Simulation summary

Task: estimate the optB88-vdW result for AuNiO2 in R-3m.
Answer: net spin moment 0.2 μB per atom

Q: What does DFT (r2SCAN) give for WC2 in R-3m?
A: The electronic density of states near the Fermi level (within about 0.4 eV) is 0.276 states/eV per atom.

Q: What does PET-OMat-S (machine-learned potential) give for Ba3SrCa4Sn2Si2 in Pm (1 + 1 superlattice)?
A: The VRH shear modulus G is 19.04 GPa, the aggregate Young's modulus Y (VRH) is 46.84 GPa, the frequency of the highest optical mode at Γ in the computed cell is 198.2 cm-1, the Voigt-Reuss-Hill Poisson ratio ν_VRH is 0.230, the polycrystalline P-wave velocity is 3.799 km/s and the speed of sound (shear waves, polycrystal) is 2.249 km/s.

Task: estimate the hybrid DFT (HSE06) result for Pt2In3 in P-3m1.
Answer: computed band gap Eg 0.0 eV

Q: What does PET-OMat-S (machine-learned potential) give for MnCoSi in Pnma?
A: The mean atomic volume is 12 Å^3/atom.
Experimentally, it has a volume of 12.27 Å³/atom (diffraction).

Q: What does hybrid DFT (HSE06) give for Cu2As2SeS in P2_1/c (2 + 2 superlattice) (remark: doubtful)?
A: The computed band gap Eg is 0.5 eV.

Q: What does DFT-LDA give for Hf3Ti3Au2 in Pmma (2 + 2 superlattice)?
A: The electronic density of states near the Fermi level (within about 0.4 eV) is 0.960 states/eV per atom.

Task: estimate the DFT (PBEsol) result for NbGeO4 in Cmmm (1 + 1 superlattice).
Answer: computed band gap Eg 0.0 eV

Task: estimate the hybrid DFT (HSE06) result for AgAu in Pmma (1 + 1 superlattice).
Answer: VRH shear modulus G 33.18 GPa, aggregate Young's modulus Y (VRH) 90.81 GPa, Voigt-Reuss-Hill Poisson ratio ν_VRH 0.368, polycrystalline P-wave velocity 3.327 km/s, speed of sound (shear waves, polycrystal) 1.518 km/s and elastic-constant Debye temperature TD 195.9 K

Task: estimate the DFT (r2SCAN) result for Ba2CPNIBr in Pm (2 + 2 superlattice).
Answer: mean atomic volume 33 Å^3/atom

Task: estimate the WC result for Fe2CoGe in F-43m.
Answer: E_f -0.2 eV atom⁻¹

Task: estimate the DFT (PBEsol) result for BaMg2Co in Cmcm.
Answer: E_f 0.2 eV atom⁻¹

Task: estimate the r2SCAN+SOC result for NiPtAuZn in P4/mmm (2 + 2 superlattice).
Answer: electronic density of states near the Fermi level (within about 0.4 eV) 0.625 states/eV per atom, largest single-site spin moment (m_max) 0.792 Bohr magnetons and maximum absolute site-resolved orbital moment m_orb 0.041 Bohr magnetons

Q: What does MACE-MPA-0 (machine-learned potential) give for Pt3Au in Pm-3m?
A: The mean atomic volume is 16 Å^3/atom.

Q: What does TM give for CsRbH2Te2 in P2_1/m (2 + 2 superlattice)?
A: The CBM effective mass is 0.67 m0.

Task: estimate the WC result for Y2TaNbO8 in P2/c (2 + 2 superlattice) (remark: doubtful: it includes the strain energy of another functional's geometry).
Answer: E_f -3.3 eV atom⁻¹

Task: estimate the hybrid DFT (HSE06) result for ScHfN2 in P4/mmm.
Answer: computed band gap Eg 0.0 eV

Task: estimate the hybrid DFT (HSE06) result for CsNaZn2As2 in P4mm.
Answer: computed band gap Eg 0.8 eV

Task: estimate the PBEsol+DMFT result for Ti10VCr in P-62m (1 + 1 superlattice).
Answer: maximum long-time d-shell magnetic moment in the paramagnetic phase 2.813 Bohr magnetons and maximum instantaneous local moment of a d shell 3.292 Bohr magnetons

Q: What does rev-vdW-DF2 give for HfTiI5Br in Cm (1 + 1 superlattice) (remark: doubtful: the k-mesh, or the interpolation on it, may be too coarse)?
A: The net spin moment is 0.1 μB per atom.

Q: What does HSE06+D3(BJ) give for an atomically thin sheet of NiTe (two layers, parallel, Te over a deeper Te)?
A: The computed band gap Eg is 0.0 eV.

Task: estimate the r2SCAN+rVV10 result for a sheet of SrH2S2.
Answer: IP 5.5 eV

Q: What does DFT (PBEsol) give for Fe2Pt2NiAuCu2 in P-4m2 (2 + 2 superlattice)?
A: The mean atomic volume is 13 Å^3/atom.

Task: estimate the hybrid DFT (HSE06) result for YbPt2As2 in Fmmm (remark: doubtful: it includes the strain energy of another functional's geometry).
Answer: E_f -0.8 eV atom⁻¹

Task: estimate the hybrid DFT (HSE06) result for Ca2ZrSiO6 in P4/mmm (2 + 2 superlattice).
Answer: computed band gap Eg 5.2 eV

Q: What does hybrid DFT (HSE06) give for Ag2SnAsSe4 in P1?
A: The computed band gap Eg is 0.0 eV.

Q: What does SG4 give for TiGeO4 in P2_1 (2 + 2 superlattice) (remark: doubtful)?
A: The harmonic mean of the directional hole effective masses is 3.717 m0.

Q: What does HSEsol give for Ta3Nb3Te2 in R32 (1 + 1 superlattice)?
A: The mean atomic volume is 18 Å^3/atom.

Q: What does DFT (PBEsol) give for ScGaInAlN4 in P1 (2 + 2 superlattice) (remark: doubtful: the cells may differ in a second way, such as a distortion that only some of them made, so their differences needn't come from the stated change)?
A: The lowest photon energy hν with α ≥ 10 μm⁻¹ is 3.458 eV.

Task: estimate the DFT (r2SCAN) result for TaTiIr2Rh2Zn2 in P-4m2 (2 + 2 superlattice).
Answer: crystal density 13.69 g/cm3, average nearest-neighbor distance 2.650 Å, unit-cell parameter a 4.185 Å, c 13.16 Å, mean nearest-neighbour (NN) distance of tantalum for a coordination number of 12 2.774 Å and mean nearest-neighbour (NN) distance of titanium for a coordination number of 12 2.747 Å

Task: estimate the MACE-MPA-0 (machine-learned potential) result for Co2PtPdCuSi in Pmm2 (1 + 1 superlattice).
Answer: elastic-constant Debye temperature TD 246.0 K

Q: What does HSEsol give for MgSnSbAs in Cc?
A: The computed band gap Eg is 0.9 eV.